Computed values

PBEsol gives SrBiO3 [P21/c] (+1.5% biaxial strain in the (001) plane) an atomic volume of 15.7 Å3/atom. In experiments on unstrained SrBiO3 (P21/c), the volume is 15.38 Å³/atom (diffraction). MACE-MPA-0 (machine-learned potential) gives Ba$_2$TiRuO$_6$ [Fm$\bar{3}$m] an atomic volume of 13.2 Å3/atom. RPBE gives TaTiSi$_2$ [Cmmm] (-3% biaxial strain in the (001) plane) an atomic volume of 15.2 Å3/atom. SevenNet-0 (machine-learned potential) predicts that Li$_2$TaSbO$_6$ [R$\bar{3}$] has an atomic volume of 10.8 Å3/atom. r2SCAN predicts that In$_3$Ga$_2$AlSb$_6$ [C222] has an atomic volume of 32.0 Å3/atom. MACE-MPA-0 (machine-learned potential) gives AlCo [P$\bar{6}$m2] an atomic volume of 12.1 Å3/atom. r2SCAN predicts that CuAgCr$_2$Ti$_2$S$_8$ [Imm2] (+2% uniaxial strain along [100]) has an atomic volume of 18.5 Å3/atom. PBE predicts that SnOS [P2$_1$3] (+2% uniaxial strain along [110]) has an atomic volume of 16.4 Å3/atom. PET-OMat-S (machine-learned potential) gives ordered Si$_{0.25}$Ge$_{0.75}$ [P$\bar{4}$m2] an atomic volume of 22.9 Å3/atom. LDA gives MgCd$_2$HgO$_4$ [R3m] an atomic volume of 15.0 Å3/atom. GFN1-xTB (tight binding) predicts that 4H-silicon carbide [P6$_3$mc] (started as P63mc) has an atomic volume of 11.3 Å3/atom. Experimentally, SiC (R3m) has a volume of 10.36 Å³/atom (diffraction). GFN1-xTB (tight binding) gives ScTi$_3$N$_4$ [Pm$\bar{3}$m] (-1% biaxial strain in the (001) plane) an atomic volume of 9.2 Å3/atom. PET-MAD-S 1.6 (machine-learned potential) predicts that Pb$_2$Sn$_8$Se$_5$Te$_5$ [Cm] (-1.6% biaxial strain in the (001) plane) has an atomic volume of 30.3 Å3/atom. r2SCAN gives C15 TaV$_2$ [Fd$\bar{3}$m] (-1% uniaxial strain along [001]) an atomic volume of 14.9 Å3/atom. Experimentally, unstrained TaV2 (Fd-3m) has a volume of 15.29 Å³/atom (diffraction). PBEsol predicts that D022 NbAl3 [I4/mmm] has an atomic volume of 15.7 Å3/atom. PET-OMat-S (machine-learned potential) predicts that quartz-type beryllium fluoride [P3$_1$21] has an atomic volume of 11.9 Å3/atom. Experimentally, BeF2 (P3121) has a volume of 11.21 Å³/atom (100 K, diffraction). PBE predicts that BaNi$_2$P$_2$ [I4/mmm] (+2% biaxial strain in the (001) plane) has an atomic volume of 19.0 Å3/atom. SevenNet-0 (machine-learned potential) predicts that La$_2$FeScO$_6$ [P4/mmm] has an atomic volume of 12.9 Å3/atom. LDA predicts that cubic rubidium niobate has an atomic volume of 12.6 Å3/atom. Measurements on RbNbO3 (P-1) find a volume of 17.27 Å³/atom (diffraction). PBE gives Au$_2$CuSn$_3$ [P6$_3$/mcm] (+3% biaxial strain in the (0001) plane) an atomic volume of 23.7 Å3/atom. PBEsol predicts that LaMn$_2$Si$_2$ [I4/mmm] (-1.5% biaxial strain in the (001) plane) has an atomic volume of 16.3 Å3/atom. Experiment gives unstrained LaMn2Si2 (I4/mmm) a volume of 18.03 Å³/atom (diffraction). MACE-MPA-0 (machine-learned potential) predicts that Sn$_2$GeSi$_3$N$_8$ [Pm] has an atomic volume of 12.8 Å3/atom. PBEsol gives Sc$_2$GaAlO$_6$ [Cm] (+1.2% biaxial strain in the (100) plane) an atomic volume of 11.1 Å3/atom. PBEsol gives ordered Zr$_{0.5}$Ti$_{0.5}$Si [P2/m] an atomic volume of 15.8 Å3/atom. EAM (force field) gives CoPd2Ni [P2/m] an atomic volume of 13.2 Å3/atom. PET-MAD-S 1.6 (machine-learned potential) gives CsPbSnI$_5$ [Fmmm] an atomic volume of 42.8 Å3/atom. PBE gives Lu$_5$Ni$_{19}$B$_6$ [P6/mmm] an atomic volume of 11.8 Å3/atom. Experimentally, it has a volume of 12.10 Å³/atom (diffraction). SevenNet-0+D3(BJ) (machine-learned potential) gives HfZrTi$_2$O$_8$ [C2/m] (+1% biaxial strain in the (100) plane) an atomic volume of 11.8 Å3/atom. PBE+U predicts that ordered ZnSe$_{0.5}$Te$_{0.5}$ [P$\bar{4}$m2] has an atomic volume of 26.6 Å3/atom. PBEsol gives TaRu$_2$Al [P4/mmm] an atomic volume of 14.4 Å3/atom. PBE+D3 gives CaPb2Sb2 [I4/mmm] (at 4 GPa) an atomic volume of 30.1 Å3/atom. PET-MAD-S 1.6 (machine-learned potential) predicts that V$_3$GeN [Cmcm] (at 7.5 GPa) has an atomic volume of 11.3 Å3/atom.